compound  symmetry  system  method  result  experimental value
As2HgLi2Na2  P6_3/mmc, no. 194  spin-paired calculation  r2SCAN meta-GGA  computed least direct gap 1.08 eV  -
MgS4SiSr  I-4, no. 82  -  HSEsol  computed least direct gap 3.76 eV; density 2.78 g/cm³  -
AgO  P21/c  -  r2SCAN meta-GGA  computed least direct gap 0.44 eV  -
HfNBr (hafnium nitride bromide)  P4/nmm, no. 129  -  r2SCAN+D4  computed least direct gap 2.95 eV  -
AsF6H  P1, no. 1  -  r2SCAN+D4  computed least direct gap 6.06 eV  -
LaO6ScTe  P312, no. 149  -  HSE06 hybrid DFT  computed least direct gap 5.19 eV; density 5.36 g/cm³; energy above competing phases 2 meV/atom  -
SO2  Aea2  -  HSE06 hybrid DFT  computed least direct gap 4.87 eV  -
Cu3NbSe4  I-42m  -  HSE06 hybrid DFT  computed least direct gap 1.22 eV; density 5.57 g/cm³; energy above competing phases 178 meV/atom  Cu3NbSe4 (P-43m): smallest direct gap 2.45 eV (powder, optical absorption)
Br4CrFe  P2_1/c, no. 14  -  r2SCAN+U+rVV10  computed least direct gap 1.26 eV  -
HfSSe  R-3m, no. 166  -  HSE06 hybrid DFT  computed least direct gap 2.41 eV  -
N2SiSr  I-42d, no. 122  -  HSE06 hybrid DFT  computed least direct gap 4.79 eV  N2SiSr (P21/c): optical gap 4.2 eV (roughly, at an unstated temperature)
FrCaI3  P63/mmc  -  HSE06 hybrid DFT  computed least direct gap 4.35 eV  -
CaSc2ThO6  R3  -  HSE06 hybrid DFT  computed least direct gap 6.25 eV; density 5.77 g/cm³; energy above competing phases 82 meV/atom  -
half-Heusler BiLuNi  -  -  r2SCAN meta-GGA  computed least direct gap 0.49 eV  -
TlMn2CrO6  Cm  -  r2SCAN+rVV10  computed least direct gap 1.87 eV  -
CrLiO4  Cmcm, no. 63  -  HSE06 hybrid DFT  computed least direct gap 2.05 eV  -
AlTe3Th  R-3, no. 148  -  HSE06 hybrid DFT  computed least direct gap 1.30 eV  -
Ag2GePbS4  Ama2, no. 40  -  r2SCAN meta-GGA  computed least direct gap 1.80 eV  band gap 1.68 eV (orthorhombic)
EuH8Tc  I4mm, no. 107  -  HSE06 hybrid DFT  computed least direct gap 1.04 eV; density 4.47 g/cm³  -
Cd4GaSbTe4  R3m, no. 160  -  r2SCAN+D3  computed least direct gap 0.39 eV  -
rhombohedral CoZrF6  R-3  -  r2SCAN meta-GGA  computed least direct gap 1.95 eV  -
Fe3O6V  R-3, no. 148  -  r2SCAN+U  computed least direct gap 0.98 eV  -
CdI2-type vanadium(II) iodide  P-3m1, no. 164  -  r2SCAN+rVV10  computed least direct gap 2.16 eV  -
Fe2O3 (iron sesquioxide)  Cmc2_1, no. 36  -  r2SCAN+U  computed least direct gap 3.18 eV  Fe2O3 (corundum, R-3c): smallest direct gap 2.58 eV (photoelectrochemical spectral response)